First-principles data

Sr3ZrTi2O9 [P-3m1, trigonal], +3% axial strain in the [0001] direction
functional: rigid-ion Morse (force field)
volume: 13.0 Å³/atom

wurtzite AlSb [P63mc]
functional: r2SCAN meta-GGA
volume: 29.6 Å³/atom
experiment: AlSb (F-43m): volume = 28.86 Å³/atom (diffraction)